tetragonal Ti2PbCaO6 in P4mm, #99
functional: DFT (PBEsol)
conduction-band effective mass: 0.70 m0

ReMoS4, two-dimensional (2D) nanosheet, in-plane εxx = εyy = -1.6%
functional: DFT (PBEsol)
remark: doubtful: the average over energy may be far from the value at the Fermi level itself, and can even change the other way
electronic density of states near the Fermi level (within about 0.2 eV): 0.491 states/eV per atom

tetragonal Cr2Zr4C3N3 in P4mm, #99, FM spin arrangement
functional: DFT (PBE)
electronic density of states near the Fermi level (within about 0.4 eV): 0.382 states/eV per atom
spin polarisation in the vicinity of the Fermi level: 34.97 %
maximum spin magnetic moment on a single atom: 2.480 μ_B

hexagonal VCsBr3 in P63/mmc, #194, under biaxial strain of +3% in the (10-10) plane
functional: DFT (PBEsol)
remark: not the ground state
magnetization M: 0.60 μ_B/atom

matlockite (PbFCl)
functional: DFT (PBEsol)
calculated energy band gap: 3.35 eV
experimental value: optical gap 4.59 eV (single crystal, transmission edge)

orthorhombic TiBaO3 in Amm2, #38
functional: DFT (PBE)
remark: doubtful: it includes the strain energy of another functional's geometry
total-energy difference E − E_P4mm: -1.51 meV per atom

Hg4ZnSe5 in R3m, -0.5% biaxial strain in the (0001) plane
functional: DFT (PBEsol)
a-axis length: 4.248 Å
c: 52.77 Å
crystallographic density Dx: 7.627 g/cm3
⟨dNN⟩: 2.588 Å
shortest Zn–neighbor distance in the first coordination shell: 2.440 Å
largest Zn–ligand distance in the first coordination shell: 2.540 Å

trigonal Sn6C5Ge in P3m1, #156
functional: r²SCAN+rVV10
formation energy from the elements: 0.71 eV atom⁻¹

tetragonal ordered Cd0.5Zn0.5Se in P-4m2, #115
functional: HSE06@PBE
calculated energy band gap: 1.72 eV
experimental value: Cd0.5Zn0.5Se (alloy, F-43m): band gap 2.1 eV (experimental value quoted from Adachi's 2009 compilation)

hexagonal AlB5N6 in P-6m2, #187, under 2 GPa
functional: HSE06@PBE
calculated energy band gap: 5.12 eV

Y4AlN5 in R-3m
functional: SevenNet-l3i5 (machine-learned potential)
remark: without LO-TO splitting
highest Γ-point phonon frequency: 609 cm⁻¹

vacancy-ordered double perovskite Cs2TeCl6 in Fm-3m, #225, under 1 GPa
functional: DFT (LDA)
orientationally averaged electronic relative permittivity εr,∞: 3.716

2H-MoTe2 in P63/mmc
functional: vdW-DF-cx
V/N: 25.5 A^3/atom
experimental value: volume 24.96 Å³/atom (diffraction)

hexagonal TiAgSc2N4 in P-6m2, #187, under biaxial strain of -1.5% in the (0001) plane
functional: PET-OMAD-S (machine-learned potential)
V/N: 12.5 A^3/atom

tetragonal ordered In0.25Sc0.5Al0.25N in P-4m2, #115, under biaxial strain of +1.5% in the (001) plane
functional: DFT (PBEsol)
strain perpendicular to the (001) plane: -2.626 %

hcp Fe in P63/mmc, at 6 GPa
functional: DFT (LDA)
V/N: 9.4 A^3/atom
experimental value: Fe (Im-3m) at ambient pressure: volume 11.78 Å³/atom (298 K, diffraction)

hexagonal Ga2Ca in P63/mmc, #194
functional: DFT (PBEsol)
V/N: 20.4 A^3/atom

trigonal Ga2InP2As in P3m1, #156, under 2 GPa
functional: DFT (r2SCAN)
remark: without LO-TO splitting
highest Γ-point phonon frequency: 370 cm⁻¹

NaCl-type InAs, under biaxial strain of +0.8% in the (111) plane
functional: DFT (PBEsol)
calculated energy band gap: 0.00 eV
experimental value: unstrained InAs (zinc blende, F-43m): band gap 0.42 eV

Ba2Ni5Ge4 in C2/m, -1.6% biaxial strain in the (010) plane
functional: DFT (r2SCAN)
electronic density of states near the Fermi level (within about 0.4 eV): 0.553 states/eV per atom
energy difference ΔE with respect to the unstrained lattice: 5.156 meV per atom
mean in-plane stress (negative in compression): -2.727 GPa

orthorhombic NiPtCoFe in Pmmm, #47
functional: EAM (force field)
V/N: 11.7 A^3/atom

monoclinic TaInS2Se2 in Pm, #6, under biaxial strain of +0.5% in the (100) plane
functional: PBE+D3(BJ)
remark: doubtful: the gap is so narrow that the bands may be crossed or inverted
calculated energy band gap: 0.12 eV

MgSn3O4 in Cm
functional: PBE+D3
calculated energy band gap: 1.15 eV

monoclinic ordered In0.5Ga0.25Al0.25N in Pc, #7, under biaxial strain of +1.6% in the (001) plane
functional: PET-OMat-S+D3(BJ) (machine-learned potential)
V/N: 13.4 A^3/atom